Computed values

At the r2SCAN0 level, chalcopyrite CuBS₂ shows an Eg (r2SCAN0) of 3.62 eV. Experimentally, it has an optical gap of 3.61 eV (at an unstated temperature, by diffuse reflectance, on a powder).
At the r2SCAN0 level, RbPb(CO3)F in P-6m2 shows an Eg (r2SCAN0) of 5.49 eV. Experimentally, it has a band gap of 4.1 eV (powder, 295 K, diffuse reflectance absorption edge).